WSiGe (Pmmn), (010) surface, 16.1 Å film | DFT-PBE | surface energy per unit area: 1.9 J/m^2
As2Se3 (arsenic triselenide) (P21/c) | SevenNet-0+D3(BJ) (machine-learned potential) | E_f: -0.1 eV/atom [experimental value: formation enthalpy = -85.9 kJ/mol, or -0.178 eV per atom (at 298 K, by fluorine combustion calorimetry)]
Mo2S2SeTe (P3m1), neutral Te-site vacancy, 24-atom host supercell, chemical potentials taken from the elemental phases | r²SCAN+rVV10 (remark: doubtful: it includes the strain energy of another functional's geometry) | ΔE_f: 1.5 eV
LaTi2TaO8 (I-4m2) | PET-OMat-S (machine-learned potential) | atomic volume: 13 A^3/atom
(010)-oriented W3GeSi5 surface (Fmm2), 6.9 Å thick film | DFT-PBE | mean nearest-neighbour (NN) spacing: 2.532 Å | film thickness measured between the outermost atomic centers: 4.816 Å | smallest interatomic separation: 2.511 Å
rock-salt SrS (Fm-3m), Ba substituting for Sr, 1 in 16 | DFT-HSE06 | calculated maximum bandgap in the neighbourhood of the Fermi energy: 3.451 eV | calculated energy separation between the highest filled and lowest empty states: 3.451 eV [experimental value: undoped SrS (Fm-3m): band gap = 4.1 eV (298 K)]
(110)-oriented chalcopyrite copper aluminum diselenide surface (I-42d), 10.0 Å thick film | DFT-PBE | electron affinity (EA): 4.1 eV
Na2LiCo3O6 (C2/m) | PET-OMAD-S (machine-learned potential) | frequency of the lowest Γ-point optical mode (negative values denote imaginary frequencies): 150.5 cm⁻¹